Compound; Symmetry; System; Functional; Volume [A^3/atom]; observed
HfZrN2; P4/nmm; -2.4% biaxial strain in the (110) plane; GGA-PBEsol; 11.1; -
A15 Ti3Au; -; -; GGA-PBEsol; 16.0; volume 16.54 Å³/atom (diffraction)